## CaB2C2 (space group I4/mcm)
HSE results
unit cell dimension a: 5.336 Å
c-axis lattice parameter: 7.422 Å
ρ: 2.695 g/cc
⟨d<sub>NN</sub>⟩: 1.765 Å
closest atom–atom distance: 1.523 Å
lab value: a = 5.373, c = 7.415 Å (X-ray powder diffraction)

## NaLi2Au3C6 (space group R32)
PET-OMAD-S (machine-learned potential) results
atomic volume: 17.4 Å³ per atom